Simulation summary

| Crystal | Symmetry | Case | Functional | Volume per atom [A^3/atom] | expt. |
|---|---|---|---|---|---|
| MgB | No. 166 | - | DFT (LDA) | 12.2 | - |
| Cu6TeSe6 | No. 166 | - | DFT-PBEsol | 20.5 | - |
| AgCNS | No. 160 | - | DFT-PBEsol | 21.7 | AgCNS (C2/c): volume 18.00 Å³/atom (293 K, diffraction) |
| Cs2Na2Mg4As3P | No. 107 | - | DFT-PBEsol | 27.8 | - |
| YScAl2N4 | No. 12 | biaxially strained by +1.5% in the (001) plane | DFT (r2SCAN) | 10.8 | - |
| Ta2W3Ti4 | P-3m1 | - | DFT (r2SCAN) | 16.5 | - |
| SrSWO6 | No. 143 | - | rMS-RPBEl | 15.6 | - |
| CaMgIn | No. 139 | - | DFT (LDA) | 26.4 | - |
| Mn2AlB2 MAB phase | Cmmm | -1% uniaxial strain along [100] | DFT (r2SCAN) | 8.9 | unstrained Mn2AlB2 (Cmmm): volume 9.35 Å³/atom (diffraction) |
| Hf2GaC | P63/mmc | - | HSEsol | 16.0 | - |
| Cu4SiGeS4Te2 | No. 8 | - | r2SCAN+SOC | 20.5 | - |
| InAgSSe | No. 166 | - | DFT-PBEsol | 22.4 | - |
| Sn2GeSi7 | No. 160 | - | SevenNet-0 (machine-learned potential) | 23.1 | - |
| Li2O | No. 225 | +1.5% uniaxial deformation along [001] | rigid-ion Morse (force field) | 8.3 | unstrained Li2O (Fm-3m): volume 8.26 Å³/atom (diffraction) |
| RbCaCl3 | No. 221 | - | AFQMC | 30.6 | - |
| HgGa2Se4 | No. 111 | - | PET-OMat-S (machine-learned potential) | 27.2 | - |
| ZnInGaTe4 | No. 82 | - | MACE-MPA-0 (machine-learned potential) | 33.2 | - |
| Sn2ClF5 | No. 107 | - | SevenNet-0 (machine-learned potential) | 23.0 | - |
| GeSi6C | No. 160 | pressure: 5 GPa | HSE12s+SOC | 17.2 | - |
| CdCl2 | No. 156 | - | r2SCAN+D3(BJ) | 24.8 | CdCl2 (R-3m): volume 24.94 Å³/atom (diffraction) |
| TaCuGa2 | No. 123 | - | PET-OMAD-S (machine-learned potential) | 14.4 | - |
| KAg2SbSe4 | No. 121 | biaxially strained by +1% in the (100) plane | MACE-MPA-0 (machine-learned potential) | 30.4 | - |
| ZnWO4 | P2/c | - | DFT (LDA) | 10.6 | volume 11.07 Å³/atom (293 K, diffraction) |
| ZrSSe | P3m1 | - | r2SCAN+D3(BJ) | 24.1 | - |
| Li2HgSiSe3Te | No. 8 | - | hybrid DFT (HSE06) | 25.5 | - |
| TaNbP2 | No. 25 | biaxially strained by -1.5% in the (010) plane | HSE12s | 15.3 | - |
| Ba2AgAs | Fm-3m | - | PBEsol+D3 | 30.1 | - |
| orthorhombic BaSi2 | No. 62 | biaxially strained by -0.8% in the (010) plane | DFT-PBEsol | 27.4 | unstrained BaSi2 (Pnma): volume 29.03 Å³/atom (diffraction) |
| Y2RuNiZn | No. 44 | - | HSEsol | 18.5 | - |
| LaCaSi4 | No. 191 | - | PET-OMat-S (machine-learned potential) | 21.1 | - |
| Ga3Al3B2Sb8 | No. 160 | - | DFT-PBEsol | 26.0 | - |
| Ir2PdLi3 | No. 65 | - | DFT-PBEsol | 12.3 | - |